{"compound": "LiCuO", "space_group": "Cmme", "method": "SevenNet-l3i5 (machine-learned potential)", "remark": "without LO-TO splitting", "highest Γ-point phonon frequency [cm⁻¹]": 705}
{"compound": "Li2SiWO6", "space_group": "P4/m", "method": "r²SCAN", "remark": "doubtful", "direction-averaged hole mass mh (harmonic mean) [m_e]": 2.376}
{"compound": "FeVO4 (iron vanadate)", "space_group": "Cmmm", "method": "GGA-PBE", "remark": "not the ground state", "magnetization M [μB per atom]": 0.6}
{"compound": "H12CuSnN2O6", "space_group": "P-1", "system": "+1.5% (100) biaxial strain", "method": "MS2", "direction-averaged hole mass mh (harmonic mean) [m_e]": 2.959, "largest single-site spin moment (m_max) [μ_B]": 0.687}
{"compound": "Hf5Zr2N7", "space_group": "C2/m", "system": "biaxially strained by +2% in the (010) plane, cell otherwise fixed", "method": "PET-OMAD-S (machine-learned potential)", "ΔE vs. the undeformed cell [meV per atom]": 16.19, "average of the two in-plane principal stresses (tension taken as positive) [GPa]": 10.64}
{"compound": "NiSnOF5", "space_group": "C2/m", "method": "PBE+U", "largest single-site spin moment (m_max) [μ_B]": 1.890}
{"compound": "YGaP2", "space_group": "P3m1", "method": "GGA-PBEsol", "remark": "without LO-TO splitting", "highest Γ-point phonon frequency [cm⁻¹]": 346}
{"compound": "Mg4S2SeTe", "space_group": "P3m1", "method": "MACE-MPA-0 (machine-learned potential)", "incompressibility [GPa]": 47}
{"compound": "6H-Ba4Ta2O9", "space_group": "P63/m", "system": "-1.2% (0001) biaxial strain", "method": "r²SCAN", "ΔE vs. the undeformed cell [meV per atom]": 2.427, "average of the two in-plane principal stresses (tension taken as positive) [GPa]": -1.830}
{"compound": "Zn5S3SeTe", "space_group": "Imm2", "method": "r²SCAN", "lattice constant a [Å]": 3.967, "length of lattice vector b [Å]": 3.968, "c-axis length [Å]": 27.73, "density ρ [g/cc]": 4.790, "mean nearest-neighbour (NN) spacing [Å]": 2.400}
{"compound": "InGa2PAs2", "space_group": "P3m1", "method": "GGA-PBE", "remark": "without LO-TO splitting", "highest Γ-point phonon frequency [cm⁻¹]": 312}
{"compound": "Mn3FeP4", "space_group": "Pm", "system": "+1.5% biaxial strain in the (010) plane", "method": "GGA-PBE", "lattice constant a [Å]": 5.249, "length of lattice vector b [Å]": 3.065, "c-axis length [Å]": 5.904, "density ρ [g/cc]": 6.024, "mean nearest-neighbour (NN) spacing [Å]": 2.269, "shortest center-to-vertex distance in the Fe coordination polyhedron [Å]": 2.242}
{"compound": "CuZnSn2O6", "space_group": "R3", "method": "SevenNet-l3i5 (machine-learned potential)", "ΔEf [eV atom⁻¹]": -1.3}
{"compound": "VF2 (vanadium(II) fluoride)", "space_group": "P42/mnm", "method": "GGA-PBEsol", "cell volume per atom [Å³/atom]": 12, "measured": "volume = 12.44 Å³/atom (diffraction)"}
{"compound": "Bi3SbTe6", "space_group": "R3m", "system": "-0.5% (0001) biaxial strain", "method": "r2SCAN+D3(BJ)", "ΔE vs. the undeformed cell [meV per atom]": 0.391, "average of the two in-plane principal stresses (tension taken as positive) [GPa]": -0.351}
{"compound": "TaNbVN3", "space_group": "P3m1", "system": "+2.4% (0001) biaxial strain", "method": "GGA-PBE", "calculated Eg [eV]": 0.0}